According to r²SCAN, MnHfN2 (I41/amd, #141) has a shear modulus G of 133 GPa and an E of 325 GPa.

At the r²SCAN level, Cs2Na3(CN2)2(N3) (Fmmm, #69) shows a theoretical energy band gap of 3.2 eV.

According to PBEsol, Na2BaTiS4 (I-42d, #122) has a net magnetic moment μ of 0.0 μB per atom.

At the HSE06 level, Ca(OH)F (P213, #198) shows a theoretical Eg (direct) of 7.40 eV.

At the PBEsol level, Zr3Zn (Pm-3m, #221) shows an electron-phonon-coupling-weighted log-average phonon energy of 14.0 meV, a λL (clean limit) of 62 nm, a superconducting coherence length in the clean limit of 395 nm, a Fermi-surface variation of the superconducting energy gap Δ of 41 % and a λ × mean-squared phonon energy of 121 meV².

At the PBE0 level, Mg5CdTe2O12 (P1, #1) shows a theoretical Eg (direct) of 5.29 eV and a crystal density of 4.94 g/cm³.

According to r2SCAN+rVV10, CsSiBr3 (P21/m, #11) has a net magnetic moment μ of 0.0 μB per atom.

At the PBEsol level, hexagonal tungsten carbide (P-6m2, #187) shows a ρel-ph (T = 300 K, lowest-resistivity direction) of 10.95 micro-ohm cm, an electrical resistivity anisotropy ratio (max/min) of 1.02 and a resistivity of a square wire of width 8 nm at 300 K of 32.9 micro-ohm cm.

According to r²SCAN, cubic BaNbO3 has a crystal density of 6.70 g/cm³, an energy relative to competing phases of -23 meV/atom and an energy of cohesion of 6.51 eV atom⁻¹.

According to r2SCAN+rVV10, Mo2Se3S (P-6m2, #187) has a lowest optical phonon frequency ω_opt(Γ) of 109 cm-1 and a highest zone-centre phonon wavenumber with the longitudinal-optical (LO) correction of 400 cm-1.

According to r²SCAN, HgGe6Si12N24 (P-6, #174) has a cell volume per atom of 11 Å³/atom.

According to HSE06, Sr2WO5 (Pna21, #33) has a theoretical Eg (direct) of 4.49 eV and a theoretical band gap with SOC of 4.45 eV. As measured, it has a band gap of 4.0 eV (powder, UV-vis diffuse reflectance).

At the r²SCAN level, LuAuPb (P63mc, #186) shows an E_f of -0.6 eV atom⁻¹.

According to r²SCAN, TiAsTe (Immm, #71) has a net magnetic moment μ of 0.0 μB per atom.

At the r²SCAN level, BaSi2 (R-3m) shows a net magnetic moment μ of 0.0 μB per atom.

According to r2SCAN+rVV10, lithium tetrachlorozincate (Li2ZnCl4) (Pmn21, #31) has a shear modulus G of 7.6 GPa and an E of 19.9 GPa.

According to r2SCAN, from the Fermi surface, CaPd2Si2 (I4/mmm) has an average plasma frequency of 5.30 eV.

At the r2SCAN+rVV10 level, CsBrCl4 (P21/c, #14) shows a cell volume per atom of 31 Å³/atom.

According to HSE06, Y3Cu3Sb4 (I-43d) has a theoretical Eg (direct) of 0.69 eV.

At the a calculation of masses (PBEsol's bands fitted to HSE06's, with spin-orbit coupling only for holes) level, NaCaIBr2 (Cmcm, #63) (carriers: both) shows a valence-band Nv*K* at the HSE06 level of 3.5, an assured p-type complexity factor at the HSE06 level of 2.5 and a minimum vertical separation between the two highest valence bands near the VBM (HSE06) of 0.00 eV.

According to r²SCAN, SrSb (P63/mmc, #194) has a cell volume per atom of 37 Å³/atom.

According to AMSET (r2SCAN's bands fitted to HSE06's, with spin-orbit coupling), CuZn2AlS4 (I-4, #82) (temperature: 300, bands: hse06, carriers: holes, doping: 19) has an AMSET-predicted Seebeck coefficient α at nh = 10¹⁹ cm⁻³ and T = 300 K of 380 uV/K, an AMSET power factor S²σ at optimal hole doping at 300 K of 20.1 μW/(cm K²) and a figure of merit zT at 300 K and optimal hole doping, using an assumed value of κl of 0.40.

According to r²SCAN, AgScIn2Br6 (Fm-3m, #225) has a cell volume per atom of 32 Å³/atom.

According to HSE06, NaLaZrO4 (Pnma, #62) has a theoretical Eg (direct) of 5.52 eV.

According to PBE, CuZnTeI (R3m, #160) has an E_f of -0.3 eV atom⁻¹.

According to PBEsol, HfTi2 (P6/mmm) has a net magnetic moment μ of 0.0 μB per atom.

According to r2SCAN, from the optical spectrum, BaMg4P (Cmcm) has a ħω_p (Drude) of 3.72 eV.

According to DD-r2SCANH with spin-orbit coupling, BaAu2O4 (I41/a) has a DD-r²SCANH direct–fundamental gap difference Eg,dir − Eg of 0.00 eV.

According to Boltzmann equation in PET-MAD, on a structure that the potential relaxed and DFT didn't, YScS3 (Pnma) (temperature: 300) has a proportion of lattice thermal conductivity due to interband phonon tunnelling at 300 K (Boltzmann transport, machine-learned interatomic potential) of 15 %, a fraction of the scattering of heat-carrying phonons arising from four-phonon (4ph) processes at 300 K in a Boltzmann transport calculation with a machine learning interatomic potential (MLIP) of 12 % and a MFP below which phonons contribute 50% of κ_lat at 300 K (ML potential, BTE) of 7.3 nm.

According to DD-r2SCANH, T2-MgAl2C2 has a theoretical energy band gap of 2.8 eV.

According to time-dependent LDA, Cs2NaAlBr6 (Fm-3m) has a TDDFT principal electron energy-loss peak position of 19.6 eV.

At the a learned potential, quasi-harmonic to first order, on a structure that the potential relaxed and DFT didn't level, Lu3Pd3Sb2As (P-62m, #189) shows a linear thermal expansion coefficient αc at 300 K calculated with a machine learning interatomic potential of 12.8 ppm/°C.